Calculated properties

Calculations on sidorenkite (Na3MnCPO7) with PBE+U yield a largest local spin magnetic moment μ_spin of 4.638 Bohr magnetons.
Calculations on Zr5CN4 [R-3m] with rSCAN yield a D(E) averaged from about 0.2 eV below to about 0.2 eV above EF of 0.292 states/eV per atom.
Calculations on Sr3Zr2SnO9 [P4/mmm] with r2SCAN meta-GGA yield a directionally averaged hole effective mass (harmonic mean) of 1.355 m₀.
Calculations on Sn2AuIn [Fm-3m] with DFT (PBE) (remark: without LO-TO splitting) yield a highest-frequency Γ mode without LO–TO splitting of 91 1/cm.
With DFT (PBEsol), we obtain for a two-dimensional crystal of WMoTe4 an electron affinity χ of 3.76 eV.
With DFT (PBE), we obtain for ZrTa3Si4 [Pmm2] a cell volume per atom of 16.6 A^3/atom.
With rev-vdW-DF2, we obtain for WSnTe4 [P-6m2] a ρ_calc of 7.983 g/cc, a mean nearest-neighbour distance of 2.912 Å, a length of lattice vector a of 3.620 Å, a c lattice constant of 14.90 Å and an average distance from the Te site to its 3 nearest neighbors of 2.912 Å.
With DFT (PBE), we obtain for HgMnTe2 [R3m] (in the unit cell of CdMnTe2) a largest local spin magnetic moment μ_spin of 4.279 Bohr magnetons.
With DFT (PBEsol), we obtain for Ge3Si3N8 [Pm] a directionally averaged hole effective mass (harmonic mean) of 1.290 m₀.
With PET-OMat-S (machine-learned potential), we obtain for TiAl [P-6m2] a cell volume per atom of 16.6 A^3/atom.
With MACE-MPA-0 (machine-learned potential), we obtain for Pb2HfNbO6 [P4/mmm] a cell volume per atom of 14.2 A^3/atom.
Calculations on 2H-Ag with EAM (force field) yield a cell volume per atom of 17.0 A^3/atom. When it is measured, the volume is 17.81 Å³/atom (diffraction).
With GFN1-xTB (tight binding), we obtain for Sn7Si5 [P3m1] (uniaxially strained by -2.4% along [11-20]) an elastic strain energy of 2.329 meV atom⁻¹ and a longitudinal stress in uniaxial tension (+) or compression (−) of -0.809 GPa.
Calculations on AgZn [R-3m] with WC (remark: doubtful) yield an avg. Fermi velocity vF of 11.96 10⁵ m/s.
With DFT-LDA, we obtain for YGaSc2B2N6 [C2] (at 2 GPa) a computed minimum vertical band gap of 2.333 eV.
Calculations on NbMo3 [R-3m] (in the unit cell of WMo3) with DFT (PBEsol) yield a D(E) averaged from about 0.2 eV below to about 0.2 eV above EF of 0.482 states/eV per atom, an avg. Fermi velocity vF of 7.693 10⁵ m/s, a direction-averaged Drude plasma frequency of 7.812 eV, an unscreened plasma energy in the basal plane of 7.703 eV, an unscreened plasma frequency along c of 8.028 eV and a direction-averaged resistivity scaling figure of merit (ρ0λ) of 7.600 10⁻¹⁶ Ω m².